When WCoSi (Cmcm, no. 63) is calculated with DFT (PBE), the mass per unit volume is 12.24 g/cm3, the signed distance to the hull of all other phases (positive above) is -12 meV atom⁻¹, the cohesive energy E_c is 6.41 eV atom⁻¹ and the density of states at the Fermi level is 0.66 per eV per atom.
When CsUTaO6 (Imma, no. 74) (temperature: 1200) is calculated with PET-OMat corrected by r2SCAN, by classical dynamics at 300 K, the coefficient of linear thermal expansion (CLTE) at 300 K from MD simulations using a DFT-corrected machine-learning potential is 5.4 ppm/°C.
When Si2NH7 (P21, no. 4) is calculated with HSE06 hybrid DFT, the calculated E_g^dir is 5.94 eV.
We ran HSE06 hybrid DFT on Rb2TlLuF6 (P21, no. 4) and found that its heat of formation is -3.17 eV atom⁻¹.
We ran r2SCAN meta-GGA on Li5GaO4 (Pmmn, no. 59) and found that its mass per unit volume is 2.94 g/cm3, its signed distance to the hull of all other phases (positive above) is 11 meV atom⁻¹ and its cohesive energy E_c is 4.30 eV atom⁻¹.
We ran DFT (PBE) on gamma-MnO(OH) and found that its mass per unit volume is 4.19 g/cm3, its signed distance to the hull of all other phases (positive above) is 7 meV atom⁻¹ and its cohesive energy E_c is 4.52 eV atom⁻¹. When MnO(OH) (P21/c) is measured, the density is 4.3 g/cm³ (monoclinic, 298 K).
We ran r2SCAN+U on Li2MnSiO4 (Cm, no. 8) and found that its mass per unit volume is 3.15 g/cm3.
When BaMn3O4 (C2/m, no. 12) is calculated with r2SCAN+U, the largest atom-resolved magnetic moment is 3.96 μ_B, the magnetization is 0.00 T and the energy gain of the FM state over the most stable alternative spin configuration is -110 meV per magnetic atom.
We ran HSE06 hybrid DFT on CsRbLu2O4 (P2/c, no. 13) and found that its atomic volume is 17.1 Å3/atom.
When ScAlSi2O7 (C2, no. 5) is calculated with DD-r2SCANH, the calculated energy band gap is 8.39 eV.
We ran r2SCAN meta-GGA on CaTa2O6 (Pmc21) and found that its atomic volume is 12.9 Å3/atom. Experimentally, CaTa2O6 (Pnma) has a volume of 12.41 Å³/atom (diffraction).
When NaNi2Se2 (I4/mmm, no. 139) is calculated with r2SCAN meta-GGA (remark: the magnetic order is undecided), the magnetic moment is 0.43 μ_B/atom.